Compound & Symmetry & System & Theory & Remark & Result & lab value \\
\hline
Si4Ge3C & P-43m & - & DFT (LDA) & - & volume 17 Å3/atom & - \\
orthorhombic LaTlOSe$_2$ & Aem2 & - & DFT (r2SCAN) & - & conduction-band effective mass 1.20 m₀ & - \\
ζ′-Au$_5$Sn & - & at 15 gigapascals & hybrid DFT (HSE06) & - & lowest Γ-point phonon frequency excluding acoustic modes (imaginary reported as negative) 50.95 cm^-1 & - \\
tetragonal CsRbOsO$_4$ & I$\bar{4}$ & - & hybrid DFT (HSE06) & - & bulk modulus B 14 GPa & - \\
graphite (carbon) & P6$_3$/mmc & +2% strain applied along the [1$\bar{1}$00] axis & r2SCAN+rVV10 & doubtful; without LO-TO splitting & highest-frequency Γ mode without LO–TO splitting 1585 cm^-1 & unstrained C (hexagonal graphite, P63/mmc): highest zone-centre phonon = 1588 cm⁻¹ (infrared spectroscopy) \\
orthorhombic ordered Cs$_{0.5}$Rb$_{0.25}$K$_{0.25}$H & Cmmm & - & PET-OMat-S (machine-learned potential) & - & modulus of rigidity (Hill average) 7.90 GPa; E$_{VRH}$ 19.20 GPa; highest Γ-point phonon frequency of the simulation cell 741.8 cm^-1; Rb$_3$KH$_4$–Cs$_3$KH$_4$ mixing energy (Cmmm endmembers as reference) 10.79 meV/atom; Hill-averaged Poisson ratio 0.215; polycrystalline longitudinal elastic wave velocity v$_l$ 2.814 km s⁻¹ & - \\
CsRbCdZrO4 & I-4 & - & DFT (r2SCAN) & - & formation enthalpy -2.2 eV/atom & - \\
tetragonal ordered Li$_3$Sb$_{0.5}$As$_{0.5}$ & P4/mmm & (1+1) SL & DFT (PBEsol) & - & Debye temperature derived from elastic moduli 411.0 K & - \\
rhombohedral Na$_4$BaSb$_2$ & R$\bar{3}$m & in the Na$_4$BaAs$_2$ lattice & B3PW91 & - & computed minimum direct energy gap 2.122 eV & - \\
tetragonal BaCa$_2$PSb & P4mm & - & PET-MAD-S 1.6 (machine-learned potential) & - & volume 38 Å3/atom & - \\
trigonal Mn$_2$CoNi$_9$ & P$\bar{3}$m1 & - & DFT (r2SCAN) & without LO-TO splitting & highest-frequency Γ mode without LO–TO splitting 302 cm^-1 & - \\
orthorhombic Cu$_2$HgGeSe$_2$Te$_2$ & Fmm2 & -0.8% (010) biaxial strain & hybrid DFT (HSE06) & doubtful & computed minimum direct energy gap 0.371 eV & - \\
orthorhombic HgSe (mercury(II) selenide) & Pnma & -0.75% (100) biaxial strain & PET-OMAD-S+D3(BJ) (machine-learned potential) & doubtful: it relaxed to a cell whose proportions differ from the given one's by over 8% & energy difference ΔE with respect to the unstrained lattice 0.543 meV/atom; mean in-plane normal stress in the tension-positive convention -0.465 GPa & - \\
tetragonal La$_4$Pd$_2$Zn$_2$BC & I4/mmm & +2.4% strain along the [100] axis, no transverse cell relaxation & DFT (r2SCAN) & - & average distance from each atom to its closest neighbor 2.506 Å; shortest B–neighbor distance in the first coordination shell 1.942 Å; distance from B to its farthest first-shell neighbor 1.942 Å & - \\
tetragonal RuNi$_2$Al$_3$ & P4/mmm & - & PET-OMat-S (machine-learned potential) & without LO-TO splitting & highest-frequency Γ mode without LO–TO splitting 369 cm^-1 & - \\
half-Heusler TiPdSn & - & - & DFT (r2SCAN) & - & formation enthalpy -0.6 eV/atom & - \\